Computed values

According to r2SCAN+D3(BJ), a neutral silicon antisite on the zinc site (Si(Zn)) in ZnSiN₂ (R3m) (28-atom host supercell) has an avg. 1NN radial relaxation around the defect (+ outward, − inward) of -0.197 angstrom and a max. displacement of host atoms of 0.305 angstrom.

According to r2SCAN, a neutral indium-site vacancy (V(In)) (site 3 of 3) in Au₄In₇Bi (P4̄3m) (24-atom host supercell) has a DOS within ~0.4 eV of EF of 0.339 states/eV per atom.

At the r2SCAN level, a zirconium dopant on a molybdenum site (Zr(Mo)) (12-fold site) in Mo₃B₂ (P4/mbm) (1 of 18 replaced) shows a DOS within ~0.4 eV of EF of 0.500 states/eV per atom.

According to r2SCAN, the (001) surface of Pd2Ni (I4/mmm) (5.4 Å film) has a DOS within ~0.2 eV of EF of 1.052 states/eV per atom, a spin polarization P close to the Fermi level of -67.41 % and a largest single-site spin moment (m_max) of 1.089 Bohr magnetons.

At the PBEsol level, SnGeSi10 (P3m1) shows a calculated energy of the lowest unoccupied state relative to the highest occupied state of 0.000 eV.

At the PBEsol level, an iron dopant on a cobalt site (Fe(Co)) (next to 9 Co and 3 Ru) in Ru₂Co₅Ni₃ (P3m1) (dopant: Fe, 6.67%) shows a DOS within ~0.4 eV of EF of 1.222 states/eV per atom, a spin polarization P close to the Fermi level of -28.81 %, a total magnetic moment per cell of 26.74 Bohr magnetons and a largest single-site spin moment (m_max) of 1.918 Bohr magnetons.

According to DSH, a titanium dopant on a scandium site (Ti(Sc)) in Ba₂Sc₂O₅ (P4/mmm) (1 of 8 replaced) has a calculated largest energy gap near the Fermi level of 2.770 eV and a calculated energy of the lowest unoccupied state relative to the highest occupied state of 0.000 eV.

According to r2SCAN, a neutral germanium antisite on the silicon site (Ge(Si)) (site 2 of 3) in Ge₄Si₃ (I4̄m2) (70-atom host supercell, Si-rich regime) has a ΔEf of -0.03 eV.

According to HSE06, La₂SeS₃ (Pc) has a ΔHf of -2.04 eV per atom.

At the HSE06 level, FeNi₃Ga₁₂ (Amm2) shows a calculated bandgap energy of 0.00 eV.

At the PBEsol0 level, Rb₄Al₃InBi₄H₄ (P3m1) (remark: doubtful: it includes the strain energy of another functional's geometry) shows a mixing enthalpy with respect to P3m1 RbInBiH and P3m1 RbAlBiH of 1.414 meV per atom.

At the MACE-MPA-0 (machine-learned potential) level, the (112̄0) face of Ni₃Ag₃Sn₂ (R3̄m) (4.3-Å-thick slab) shows a γ_surf of 0.82 J/m².

According to r2SCAN+D4+SOC, a neutral tellurium antisite on the sulfur site (Te(S)) (site 2 of 5) in Zn₈S₅Te₃ (Cm) (32-atom simulation cell, with respect to the elemental phases) (remark: doubtful: it includes the strain energy of another functional's geometry) has a ΔEf of 1.05 eV.

At the HSE06 level, Ba2BiTaO6 (R-3) shows a calculated largest energy gap near the Fermi level of 3.562 eV and a calculated energy of the lowest unoccupied state relative to the highest occupied state of 3.562 eV. In experiments on Ba2BiTaO6 (R-3), the band gap is 3.2 eV (film, 40 nm, optical absorption).

At the HSE06 level, the (001) face of AgSbS₂ (P2/c) (5.4-Å-thick slab) shows a valence band maximum below the vacuum level of 5.74 eV.

At the SevenNet-l3i5 (machine-learned potential) level, a chlorine dopant on a fluorine site (Cl(F)) (site 2 of 3) in Pd₂F₅ (P1̄) (1 of 20 replaced) shows a substitution energy of 1.31 eV.

At the HSE06 level, a neutral yttrium-site vacancy (V(Y)) (site 1 of 2) in Y₂Sc₃AlN₆ (C2) (48-atom host supercell) (remark: doubtful: the moment doesn't fit the electron count, so bands are partly filled on this k-mesh) shows a calculated largest energy gap near the Fermi level of 0.952 eV, a calculated energy of the lowest unoccupied state relative to the highest occupied state of 0.000 eV, a total magnetic moment per cell of 2 Bohr magnetons and a largest single-site spin moment (m_max) of 0.628 Bohr magnetons.

At the rev-vdW-DF2 level, an isolated sheet of Ge₂SSe (Pmc2₁) (3 monolayers) shows a nearest-neighbor distance averaged over all atoms of 2.485 angstrom, a height difference Δz between the highest and lowest atoms of 13.40 angstrom and an average layer spacing d_avg of 5.387 angstrom.

According to PBEsol, Ba₅Bi₂O₂ (C2/m) has a bulk modulus B of 29 GPa.

At the r2SCAN level, an arsenic dopant on a tellurium site (As(Te)) in LaYO₂Te (I4mm) (1 of 5 replaced) (remark: doubtful) shows a largest single-site spin moment (m_max) of 0.484 Bohr magnetons.

According to SevenNet-0 (machine-learned potential), Re substituting for Mn in Y3Mn2Ni7 (C2/m) (1 in 6) has a substitution energy of 0.01 eV.

According to HSE06, In₂Ga₆N₇As (P3m1) has a calculated energy of the lowest unoccupied state relative to the highest occupied state of 0.000 eV.

According to HSEsol+SOC, a neutral Sb vacancy in Sr4Sb3 (I-43d) (28-atom cell) has a DOS within ~0.4 eV of EF of 0.329 states/eV per atom.

According to PET-OMAD-S (machine-learned potential), Cs₂AuCuSe₂ (C2/m) has a volume per atom of 36.6 A^3/atom.

According to PBEsol, a (001)-oriented film of ReTe₂ (ca. 13 Å thick) has a calculated bandgap energy of 0.00 eV.

According to HSEsol, a chlorine dopant on an iodine site (Cl(I)) (site 1 of 2) in CsCrI₃ (Pbcn) (1 of 24 replaced) (remark: doubtful) has a calculated largest energy gap near the Fermi level of 1.160 eV and a calculated energy of the lowest unoccupied state relative to the highest occupied state of 1.160 eV.

At the LDA level, In₅GaTeSe₅ (Cm) (remark: doubtful: the gap is so narrow that the bands may be inverted) shows a harmonic average of the effective mass of holes over crystal directions of 0.093 m_e.

At the mBEEF level, the (010) surface of CdHgSe2 (Cm) (10.8 Å film) shows an electron affinity χ of 4.79 eV.

At the r2SCAN level, the (001) face of TiCoP (Pnma) (6.8-Å-thick slab) shows a DOS within ~0.2 eV of EF of 0.850 states/eV per atom.

At the PBEsol level, ScRh₂Si₂ (I4/mmm) shows a minimum optical phonon frequency ω_min at the Γ point (imaginary modes negative) of 144.4 cm⁻¹.

At the SevenNet-0 (machine-learned potential) level, Ca₄MgNbO₆ (C2/m) shows a bulk modulus B of 110 GPa.

According to SOGGA11, Pd substituting for Pt (4-fold site) in Sr2Pt3AgSn4 (P-4m2) (1 in 12) has a DOS within ~0.4 eV of EF of 0.448 states/eV per atom.